Calculated properties

According to PET-OMat-S (machine-learned potential), a sheet of ordered InSe0.5S0.5 (-1.2% biaxial strain in its plane) has a lowest zone-center optical phonon frequency (negative if imaginary) of 28.11 cm-1. At the SevenNet-l3i5 (machine-learned potential) level, tetragonal ordered LiTa0.5Nb0.5O3 (#123) shows a lowest zone-center optical phonon frequency (negative if imaginary) of -234.7 cm-1. At the PET-MAD-S 1.6 (machine-learned potential) level, trigonal In2NP (#156) (+4.5% shear strain between [1-100] and [0001]) shows a lowest zone-center optical phonon frequency (negative if imaginary) of 68.26 cm-1. At the LDA level, trigonal Sc2InN3 (#164) (+2% biaxial strain in the (0001) plane) shows a lowest zone-center optical phonon frequency (negative if imaginary) of 117.7 cm-1 and a relative permittivity ε_r (electronic contribution, averaged over directions) of 9.614. According to LDA, a sheet of FeBr2 (+1% biaxial strain in its plane) has a lowest zone-center optical phonon frequency (negative if imaginary) of 98.83 cm-1. According to CHGNet 0.3.0 (machine-learned potential), orthorhombic CdZnSnO4 (#26) has a lowest zone-center optical phonon frequency (negative if imaginary) of 27.71 cm-1. At the PBEsol level, monoclinic Ba2LaNbO6 (#12) shows a lowest zone-center optical phonon frequency (negative if imaginary) of 62.54 cm-1. At the BLYP level, cubic perovskite CsCdF3 (#221) shows a lowest zone-center optical phonon frequency (negative if imaginary) of 70.97 cm-1. At the PBEsol level, trigonal ordered In0.5Al0.5Sb (#156) (-1% biaxial strain in the (0001) plane) shows a lowest zone-center optical phonon frequency (negative if imaginary) of 35.20 cm-1. At the PBEsol level, tetragonal ordered Sr0.5Ca0.5TiO3 (#121) (-3.6% biaxial strain in the (001) plane, other dimensions held) shows a lowest zone-center optical phonon frequency (negative if imaginary) of 74.52 cm-1, a relative permittivity ε_r (electronic contribution, averaged over directions) of 6.254, an orientationally averaged refractive index in the long-wavelength limit of 2.501 and a double refraction (n_e − n_o) of -0.022. According to PBEsol, hexagonal SiP2O7 (#176) (+1.5% biaxial strain in the (0001) plane) has a lowest zone-center optical phonon frequency (negative if imaginary) of 89.85 cm-1. According to PBE, perovskite KTaO3 (-1% biaxial strain in the (001) plane) has a lowest zone-center optical phonon frequency (negative if imaginary) of -117.1 cm-1. According to PET-OMAD-S (machine-learned potential), orthorhombic Ta3VSe10 (#38) has a lowest zone-center optical phonon frequency (negative if imaginary) of -38.60 cm-1. At the MACE-MPA-0 (machine-learned potential) level, cubic PdTe2 (#205) shows a lowest zone-center optical phonon frequency (negative if imaginary) of 41.94 cm-1. According to Stillinger-Weber (force field), HgCd3S2Se2 (P3m1) (+1% biaxial strain in the (0001) plane) has a lowest zone-center optical phonon frequency (negative if imaginary) of 46.29 cm-1. According to PBEsol, In3GaAsSb3 (Pmm2) has a lowest zone-center optical phonon frequency (negative if imaginary) of 34.68 cm-1. According to SevenNet-l3i5+D3(BJ) (machine-learned potential), rhombohedral InAlO3 (#160) (-0.8% uniaxial strain along [0001]) has a lowest zone-center optical phonon frequency (negative if imaginary) of 176.4 cm-1. At the SevenNet-l3i5+D3(BJ) (machine-learned potential) level, rhombohedral Ti2Si3C5 (#160) shows a lowest zone-center optical phonon frequency (negative if imaginary) of 54.43 cm-1. According to PBE, hexagonal ordered Hf0.5Zr0.5 (#187) (+3% biaxial strain in the (0001) plane, other dimensions held) has a lowest zone-center optical phonon frequency (negative if imaginary) of 82.56 cm-1. According to rigid-ion Morse (force field), wurtzite MgO (#186) (+1.12% shear strain between [1-100] and [11-20]) has a lowest zone-center optical phonon frequency (negative if imaginary) of 158.3 cm-1. According to PBE, orthorhombic CsCu2I3 (#63) has a lowest zone-center optical phonon frequency (negative if imaginary) of -31.98 cm-1. According to MACE-MPA-0 (machine-learned potential), orthorhombic RuNbO4 (#65) has a lowest zone-center optical phonon frequency (negative if imaginary) of -99.71 cm-1. According to PBE, tetragonal NbAl2 (#139) (at 9 GPa) has a lowest zone-center optical phonon frequency (negative if imaginary) of 238.1 cm-1. According to PET-OMat-S+D3(BJ) (machine-learned potential), tetragonal PbTiO3 (P4mm) (-0.8% uniaxial strain along [110]) has a lowest zone-center optical phonon frequency (negative if imaginary) of 97.43 cm-1. At the MACE-MPA-0 (machine-learned potential) level, rhombohedral ordered YPtP0.5Sb0.5 (#160) shows a lowest zone-center optical phonon frequency (negative if imaginary) of 35.20 cm-1. At the optB88-vdW level, Janus SnSSe (#156) shows a lowest zone-center optical phonon frequency (negative if imaginary) of 134.0 cm-1. According to PET-OMat-S (machine-learned potential), rhombohedral ordered In0.8Al0.2P (#160) has a lowest zone-center optical phonon frequency (negative if imaginary) of 39.92 cm-1. At the r²SCAN level, hexagonal diamond Si (+1.6% uniaxial strain along [0001]) shows a lowest zone-center optical phonon frequency (negative if imaginary) of 115.9 cm-1. At the PBEsol level, CdHgS2 (P-4m2) shows a lowest zone-center optical phonon frequency (negative if imaginary) of 34.00 cm-1. According to PBE+D3(BJ), hexagonal NbSSe (#186) has a lowest zone-center optical phonon frequency (negative if imaginary) of 18.87 cm-1. Experimentally, unstrained LiIO3 (P63) has an electronic permittivity of 3.06 (along c, measured optical dielectric tensor) and a refractive index of 1.86 (single crystal). Experimentally, unstrained LiIO3 (α, P63) has a size of the birefringence of 0.15 (single crystal, approximate, no - ne). At the PBEsol level, hexagonal LiIO3 (#173) (+2% uniaxial strain along [0001]) shows a lowest zone-center optical phonon frequency (negative if imaginary) of 105.5 cm-1, a relative permittivity ε_r (electronic contribution, averaged over directions) of 3.995, an orientationally averaged refractive index in the long-wavelength limit of 1.999 and a double refraction (n_e − n_o) of -0.126. According to GFN1-xTB (tight binding), tetragonal Ga2AlP3 (#119) (+1.5% biaxial strain in the (001) plane, other dimensions held) has a lowest zone-center optical phonon frequency (negative if imaginary) of 87.78 cm-1.